## Cu$_{3}$PtTi$_{4}$ (Pmm2, orthorhombic)
DFT (PBEsol) results
ΔE$_{f}$: -0.33 eV/atom

## Al$_{2}$TiTa$_{2}$W$_{3}$ (Pm, monoclinic)
r2SCAN meta-GGA results
atomic volume: 16.1 Å³/atom

## ZnLaPO (R$\bar{3}$m, rhombohedral)
MACE-MPA-0 (machine-learned potential) results
elastic modulus C$_{44}$: 46.34 GPa
polycrystalline Poisson's ratio ν (Hill average): 0.297
longitudinal wave velocity of the polycrystalline aggregate: 5.482 km s⁻¹
v$_{t}$ (polycrystal): 2.943 km s⁻¹
Debye temperature (elastic): 369.1 K

## GaIn$_{2}$P$_{2}$As (Cm, monoclinic)
r2SCAN meta-GGA results
atomic volume: 24.6 Å³/atom

## Zr$_{3}$Ge$_{4}$ (Cmcm, orthorhombic)
r2SCAN meta-GGA results
maximum first-shell bond length around germanium: 2.996 angstrom

## SnNiEuGe$_{2}$ (I4mm, tetragonal), on the lattice of CaNiSnGe2
PBEsol+SOC results
mean density of states in a window of roughly ±0.2 eV centred on E$_{F}$: 0.751 states/eV per atom
maximum site-projected spin moment: 6.482 μ_B
maximum absolute local orbital moment: 0.316 μ_B

## BiAsOS$_{2}$ (P4/nmm, tetragonal)
DFT-LDA results
ΔE$_{f}$: -0.75 eV/atom

## Cu4In2Sn (R-3m)
rSCAN results
computed VBM–CBM gap: 0.00 eV

## SnAg$_{2}$CaTe$_{4}$ (I$\bar{4}$2m, tetragonal)
HSE06 hybrid DFT results
ΔE$_{f}$: -0.57 eV/atom

## NiAs-type MoN
optB88-vdW results
atomic volume: 10.2 Å³/atom
experiment: MoN (P63mc): volume 10.01 Å³/atom (diffraction)

## 1T-HfTe2 (P-3m1), +0.75% shear strain between [1-100] and [11-20]
HSE06+D3(BJ) results
computed VBM–CBM gap: 0.00 eV

## Li$_{5}$PS$_{4}$Cl$_{2}$ (Amm2, orthorhombic)
PET-OMAD-S (machine-learned potential) results
atomic volume: 18.1 Å³/atom

## ordered W$_{0.5}$Mo$_{0.5}$S$_{0.5}$Se$_{1.5}$ (P2$_{1}$/m, monoclinic)
r²SCAN+D3(BJ) results
shortest bond length from Mo to its first coordination sphere: 2.412 angstrom
maximum first-shell bond length around molybdenum: 2.538 angstrom

## SNAS (Sr$_{3}$Al$_{3}$Si$_{2}$NbO$_{14}$)
DFT (PBEsol) results
polycrystalline shear modulus in the Voigt-Reuss-Hill approximation: 51.65 GPa
polycrystalline Young's modulus (Hill): 132.6 GPa
elastic modulus C$_{11}$: 152.6 GPa
elastic modulus C$_{12}$: 64.02 GPa
elastic modulus C$_{13}$: 73.58 GPa

## Mo$_{3}$HfSe$_{2}$Te$_{6}$ (P3m1, trigonal)
N12 results
remark: doubtful: it includes the strain energy of another functional's geometry
ΔE$_{f}$: -0.51 eV/atom

## AuAgPt$_{6}$ (P4/mmm, tetragonal)
r²SCAN-L results
computed VBM–CBM gap: 0.00 eV

## ordered Zr$_{2}$FePtSb$_{0.5}$As$_{1.5}$ (C2, monoclinic), -1.5% biaxial strain in the (100) plane
r2SCAN meta-GGA results
a: 13.53 angstrom
b: 6.003 angstrom
lattice parameter c: 6.020 angstrom
D$_{calc}$: 9.177 g/cm³
mean NN distance: 2.548 angstrom
shortest bond length from As to its first coordination sphere: 2.523 angstrom

## Sn$_{2}$ZnNiU$_{2}$ (P$\bar{6}$m2, hexagonal), +3% biaxial strain in the (0001) plane
DFT (PBEsol) results
perpendicular strain ε$_{⊥}$ along the (0001) normal: -3.148 %

## Sc$_{2}$YLaO$_{6}$ (P4/mmm, tetragonal)
r2SCAN meta-GGA results
atomic volume: 13.0 Å³/atom

## Ni$_{4}$Nb$_{3}$ (I4/mmm, tetragonal)
DFT (PBEsol) results
atomic volume: 13.5 Å³/atom

## Co$_{8}$Cr (I4/mmm, tetragonal)
MEAM (force field) results
polycrystalline shear modulus in the Voigt-Reuss-Hill approximation: 77.55 GPa
polycrystalline Young's modulus (Hill): 205.5 GPa
elastic modulus C$_{11}$: 306.9 GPa
elastic modulus C$_{12}$: 128.7 GPa
elastic modulus C$_{13}$: 152.2 GPa
elastic modulus C$_{33}$: 279.1 GPa

## N-Nb$_{2}$O$_{5}$ (C2/m, monoclinic), -3.6% biaxial strain in the (001) plane
r²SCAN+rVV10 results
atomic volume: 13.2 Å³/atom
experiment: unstrained Nb2O5 (C2/c): volume 11.91 Å³/atom (diffraction)

## Ta$_{3}$NaRb$_{2}$O$_{9}$ (P$\bar{3}$m1, trigonal)
MACE-MPA-0 (machine-learned potential) results
remark: without LO-TO splitting
highest-frequency Γ mode without LO–TO splitting: 869 1/cm

## C$_{2}$H$_{8}$MgN$_{2}$O$_{4}$S$_{2}$ (P2$_{1}$/c, monoclinic), at 2 GPa
r²SCAN+D3(BJ) results
remark: doubtful
directionally averaged hole effective mass (harmonic mean): 3.364 m0